Calculated properties

Formula, Space group, System, Functional, Remark, Result, observed
KCsH2I4, No. 97, -, r2SCANh, -, calculated smallest direct gap 4.900 eV, -
LaTaO4, Cmc21, -1% uniaxial strain along [010], DFT (PBEsol), -, volume 13.4 Å^3/atom, unstrained LaTaO4 (Cmc21): volume = 13.63 Å³/atom (diffraction)
scheelite-type ZrGeO4, -, -0.75% (001) biaxial strain, PET-MAD-S 1.6 (machine-learned potential), -, volume 10.4 Å^3/atom, unstrained ZrGeO4 (I41/a): volume = 10.41 Å³/atom (diffraction)
TiO3, No. 166, -, DFT (r2SCAN), -, spin polarization around the Fermi energy -99.96 %, -
In2SeI4, No. 139, -, hybrid DFT (HSE06), -, lowest q = 0 optical phonon frequency ν_opt (minus sign if imaginary) 19.24 cm-1, -
HfTi2, P6/mmm, -, DFT (r2SCAN), doubtful: two programs disagree under PBEsol, λ 0.426, -
ordered In0.25Ga0.75As, No. 121, pressurized to 3 GPa, hybrid DFT (HSE06), -, calculated smallest direct gap 1.246 eV, "In0.25Ga0.75As (alloy, F-43m): band gap = 1.18 eV (film, strained on GaAs, optical measurement)"
TiMn2Mg2, No. 139, -, MACE-MPA-0 (machine-learned potential), -, second-order elastic constant C44 49.66 GPa; νH 0.183; polycrystalline longitudinal sound velocity 5.178 km s⁻¹; shear sound speed (polycrystalline) 3.227 km s⁻¹; Debye characteristic temperature from elastic data 411.3 K, -
wolframite-type NbScO4, No. 13, +2% (001) biaxial strain, DFT (r2SCAN), -, "E_strain 8.410 meV per atom; average in-plane normal stress (+ tensile, − compressive) 5.627 GPa", -
Nb2TaAs5, No. 36, -, DFT (LDA), -, N(E) within ~0.4 eV of EF 0.508 states/eV per atom, -
Ga2Cs2BrCl5, No. 1, -, hybrid DFT (HSE06), -, calculated band gap Eg 4.79 eV, -
ordered Mg0.5Cd0.5Se, No. 115, -, PET-OMAD-S (machine-learned potential), -, modulus of rigidity (Hill average) 13.18 GPa; isotropic Young's modulus in the Voigt–Reuss–Hill (VRH) scheme 36.31 GPa; highest Gamma-point phonon wavenumber of the calculated cell 279.2 cm-1; ΔH_mix relative to MgSe (F-43m) and CdSe (F-43m) 2.535 meV per atom; νH 0.377; polycrystalline longitudinal sound velocity 3.850 km s⁻¹, -
MoZrC, No. 157, -, DFT (PBEsol), -, N(E) within ~0.2 eV of EF 0.641 states/eV per atom, -
PtRh5, P-62m, -, PET-OMat-S (machine-learned potential), without LO-TO splitting, highest optical phonon frequency at Γ 231 cm-1, -
TiCr2SiC4, P3m1, -, DFT (PBEsol), -, ΔEf 0.17 eV per atom, -
Al4RhLaSi2, No. 123, -, MS2, -, N(E) within ~0.2 eV of EF 0.282 states/eV per atom, -